Simulation summary

| Compound | Symmetry | System | Functional | Remark | Result | observed |
|---|---|---|---|---|---|---|
| AgTlRhF6 | P312 | Tl_i⁰ center, 27-atom supercell | DFT-r2SCAN | - | largest displacement of a host atom 0.692 angstrom | - |
| TiMnIrSn | F-43m | (110) surface, 4.4 Å film | DFT (LDA) | doubtful | largest local magnetic moment (spin contribution) 3.151 μB | - |
| Zr4PtGa | I422 | (100) facet, 10.0 Å thin film | DFT-r2SCAN | - | computed energy band gap 0.0 eV | - |
| Pd7In | Fm-3m | Hg_In center, 1 of 4 replaced | MS-B86bl | doubtful: it includes the strain energy of another functional's geometry | substitutional energy 1.4 eV | - |
| ordered Ga0.4Al0.6N | R3m | N_i⁰ center, 40-atom supercell | N12 | - | total magnetic moment per cell 1 μB; largest local magnetic moment (spin contribution) 0.509 μB | - |
| Mo2CrMn3 | R-3m | W_Mo center, 1 of 8 replaced | DFT-PBEsol | - | mean density of states in a window of roughly ±0.4 eV centred on EF 1.327 states/eV per atom; total magnetic moment per cell 0.001 μB; largest local magnetic moment (spin contribution) 0.000 μB | - |
| Pu3Si2 | P4/mbm | Ga substituting for Si, 1 in 12 | DFT-r2SCAN | - | mean density of states in a window of roughly ±0.4 eV centred on EF 1.568 states/eV per atom; spin polarization ratio near the Fermi energy 69.33 %; total magnetic moment per cell 101.3 μB; largest local magnetic moment (spin contribution) 5.460 μB | - |
| BaSr3CaZn | I4/mmm | - | PET-OMat-S (machine-learned potential) | - | transverse elastic wave velocity in the polycrystal 1.670 km/s; elastic Debye temperature θD 154.4 K | - |
| NbMo2ReS8 | Pmm2 | - | optB88-vdW | - | mean density of states in a window of roughly ±0.4 eV centred on EF 0.394 states/eV per atom | - |
| Sb4SSeTe4 | - | neutral Sb vacancy (site 4 of 4) in a sheet, 20-atom cell | DFT-PBEsol | doubtful | workfunction 5.2 eV | - |
| MnFeSi2 | P4/mmm | Mn_Fe⁰ center, 32-atom supercell | BEEF-vdW | - | mean density of states in a window of roughly ±0.4 eV centred on EF 0.674 states/eV per atom; spin polarization ratio near the Fermi energy -18.17 %; total magnetic moment per cell 4.319 μB; largest local magnetic moment (spin contribution) 1.414 μB | - |
| ZrRhPdAu | Pmmm | - | OFR2 | doubtful: the average over energy may be far from the value at the Fermi level itself, and can even change the other way | mean density of states in a window of roughly ±0.4 eV centred on EF 0.354 states/eV per atom | - |
| ordered CaAl1.5Ga0.5B2O7 | R3 | - | DFT-PBEsol | - | formation energy referenced to the R-3c phases of CaAl2B2O7 and CaGa2B2O7 -0.609 meV per atom | - |
| Pd2Sn | Pnma | (010) facet, 6.5 Å thin film | DFT-r2SCAN | doubtful | mean density of states in a window of roughly ±0.2 eV centred on EF 0.579 states/eV per atom | - |
| Sc4IrCoNi2 | R-3m | - | r²SCAN+rVV10 | - | V/N 16 Å³ per atom | - |
| lithium niobate-type ZnGeO3 | - | Sn_Ge center, 1 of 8 replaced | DFT (LDA) | doubtful: it includes the strain energy of another functional's geometry | substitutional energy 0.4 eV | - |
| monoclinic Na3AlF6 | - | - | DFT-r2SCAN | - | unit cell dimension a 5.354 angstrom; b 5.587 angstrom; lattice parameter c 9.358 angstrom | a = 5.392, b = 5.601, c = 7.756 Å (monoclinic alpha phase, powder, 5 K, P21/n setting, neutron diffraction, on the paper's own axes) |
| MgAl2Se4 | I-4 | - | HISS | - | computed widest gap in the density of states around EF 4.217 eV; computed energy gap between occupied and unoccupied states 4.217 eV | - |
| ordered InP0.5As0.5 | P4/mmm | Se_As center, 1 of 8 replaced | DFT-r2SCAN | - | substitutional energy -1.2 eV | - |
| KAuSe | Cmcm | - | DFT-HSE06 | - | computed widest gap in the density of states around EF 2.789 eV; computed energy gap between occupied and unoccupied states 2.789 eV | - |
| Ac2CoCuO6 | C2/m | V_Co⁰ center, 40-atom supercell | DFT-PBEsol | - | average outward displacement of the defect's nearest neighbors 0.180 angstrom; largest displacement of a host atom 0.221 angstrom | - |
| ordered In0.875Ga0.125As | P2 | Ge_As center (site 4 of 4), 1 of 16 replaced | DFT-r2SCAN | - | computed energy gap between occupied and unoccupied states 0.000 eV | - |
| ZrRh2 | - | thin (100)-oriented layer, roughly 11 Å in thickness, outermost Rh sites occupied by Ru | DFT-PBEsol | - | mean density of states in a window of roughly ±0.2 eV centred on EF 0.893 states/eV per atom | - |
| V6Mo2Mn | C2/m | (001) surface, 6.3 Å film | DFT-HSE06 | doubtful: it includes the strain energy of another functional's geometry | specific surface energy 3.3 J/m^2 | - |